DFT results

HSE06 with spin-orbit coupling where it matters, over all directions run on Be2GeN4Si (I-4, no. 82) finished: average electron effective mass = 0.39 m_0
r2SCAN+rVV10 run on (111) B2 LaTl surface finished: surface energy γ = 1.0 J/m2
r2SCAN run on Nd2Pd21As6 (neodymium palladium arsenide) (Fm-3m, no. 225) finished: enthalpy of formation = -0.5 eV per atom
band alignment in G0W0 (on r2SCAN's bands) run on Li5AlSi2O8 (Pc), (010) surface finished: ionisation potential of the most stable crystal face from one-shot GW = 8.53 eV, EA (G0W0) = -0.20 eV
r2SCAN+rVV10 run on La3SbSe2 (Immm) finished: B0 = 68 GPa
r2SCAN+rVV10 run on TlAlTe2 (thallium aluminum telluride) (I4/mcm, no. 140) finished: shear elastic modulus = 17 GPa, elastic modulus = 43 GPa
r2SCAN run on c-boron nitride finished: shear elastic modulus = 403 GPa, elastic modulus = 901 GPa [measured: shear modulus 409 GPa (cubic), Young's modulus 909 GPa (single crystal)]
the study of doping limits (r2SCAN+rVV10, against HSE06's band edges) run on ordered Hg0.75Cd0.25S (I-42m, no. 121) finished: n-type doping limit below the conduction band minimum = -0.76 eV, p-type doping limit above the VBM = -0.09 eV
band alignment in G0W0 (on r2SCAN's bands) run on (110) CdRb2Se4Si surface (I-42m, no. 121) (remark: about 2.4 eV more on a face of like energy) finished: G0W0 ionization potential = 4.64 eV, EA (G0W0) = 0.53 eV, hole driving force for water oxidation (G0W0, pH 7) = -0.62 eV
r2SCAN run on Rb2Ti2O5 (C2/m), (110) surface finished: surface energy γ = 0.5 J/m2
r2SCAN+rVV10 run on Bi2In3S7 (Cmc21), neutral In vacancy finished: change in net spin moment caused by a single vacancy = 0.00 μB
r2SCAN run on Sc2CoSi2 (scandium cobalt silicide) (C2/m, no. 12) finished: mean atomic volume = 16 Å³/atom
the study of doping limits (r2SCAN+rVV10, against HSE06's band edges) run on Ag2S3SnTeZn (Cm, no. 8) finished: n-type doping limit below the conduction band minimum = 0.26 eV, p-type doping limit above the VBM = -0.21 eV
r2SCAN run on RbAgBi2O4 (rubidium silver bismuth oxide) (C2/m, no. 12) finished: computed E_gap = 2.3 eV
r2SCAN run on gamma-Au5Zn8 (I-43m, no. 217) finished: net magnetic moment μ = 0.0 μB per atom
HSE06 with spin-orbit coupling where it matters, over all directions run on Ag2ZnSiO4 (I-4) finished: average electron effective mass = 0.36 m_0
r2SCAN run on (21-31) La3Mn2O14Sb3 surface (R-3m, no. 166) (remark: may be polar) finished: surface energy γ = 1.0 J/m2
r2SCAN run on Mg3Pd3Zn2 intermetallic (Immm, no. 71), (112) surface finished: surface energy γ = 1.3 J/m2
r2SCAN+rVV10 run on Ge(TeO3)2 (P21/c) finished: shear elastic modulus = 26 GPa, elastic modulus = 66 GPa
HSE06 run on orthorhombic lanthanum indate (Pnma, no. 62) finished: computed E_gap = 4.3 eV
r2SCAN+rVV10 run on LiBeN (lithium beryllium nitride) (P2_1/c, no. 14) finished: mean atomic volume = 8 Å³/atom [measured: volume 8.58 Å³/atom (diffraction)]
r2SCAN run on Nb5GaC2 (niobium gallium carbide) (Immm, no. 71), (103) surface finished: surface energy γ = 2.2 J/m2
r2SCAN run on YScSe3 (yttrium scandium selenide) (Cmcm, no. 63) finished: enthalpy of formation = -2.1 eV per atom
optB88-vdW run on (10-11) S2Sb4Te surface (R-3m, no. 166) finished: work function φ = 4.8 eV